{"compound": "Al7N2P3As2", "space_group": "#44", "method": "PET-OMat-S (machine-learned potential)", "mean atomic volume [Å^3/atom]": 17.9}
{"compound": "InGaN2", "space_group": "P3m1", "system": "+2.4% uniaxial strain along [0001]", "method": "PBE+D3", "mean atomic volume [Å^3/atom]": 14.1}
{"compound": "rocksalt tin(II) sulfide", "lab value": "volume = 24.39 Å³/atom (diffraction)", "method": "PBE", "mean atomic volume [Å^3/atom]": 24.9}
{"compound": "Al2NP", "space_group": "#160", "method": "LDA", "mean atomic volume [Å^3/atom]": 14.6}
{"compound": "Ti2CaSrO6", "space_group": "#121", "system": "-1.2% (001) biaxial strain", "method": "r2SCAN", "mean atomic volume [Å^3/atom]": 11.4}
{"compound": "SnLiCsN2", "space_group": "#115", "method": "PET-OMat-S (machine-learned potential)", "mean atomic volume [Å^3/atom]": 19.8}
{"compound": "Cd2MgS2Se", "space_group": "#156", "method": "PBEsol", "mean atomic volume [Å^3/atom]": 25.2}
{"compound": "ε-InAu3", "system": "[100] axis strained uniaxially by +2.4%", "lab value": "unstrained InAu3 (Pmmn): volume = 17.98 Å³/atom (diffraction)", "method": "PET-MAD-S 1.6 (machine-learned potential)", "mean atomic volume [Å^3/atom]": 18.7}
{"compound": "Pt3PdSiGe3", "space_group": "#6", "system": "+0.8% (010) biaxial strain", "method": "PBE", "mean atomic volume [Å^3/atom]": 16.7}
{"compound": "ordered Ge0.25Si0.75", "space_group": "#12", "system": "[100] axis strained uniaxially by +0.75%", "method": "GFN1-xTB (tight binding)", "mean atomic volume [Å^3/atom]": 22.6}
{"compound": "Ag3La", "space_group": "#166", "system": "at 12 gigapascals", "method": "SevenNet-0 (machine-learned potential)", "mean atomic volume [Å^3/atom]": 20.0}
{"compound": "Pb2TiMnO6", "space_group": "P4/mmm", "method": "PET-OMat-S (machine-learned potential)", "mean atomic volume [Å^3/atom]": 12.2}